Simulation summary

[PET-MAD-S 1.6 (machine-learned potential)] SrBi2O6 in P-31m (remark: without LO-TO splitting): highest zone-center phonon = 575 cm⁻¹
[DFT (r2SCAN)] Li3TaO4 in No. 12, ε_biax = +2% in the (001) plane, all other strains zero: computed smallest direct gap = 3.419 eV; vs experiment: unstrained Li3TaO4 (alloy, Fm-3m): smallest direct gap 4.95 eV (diffuse reflectance)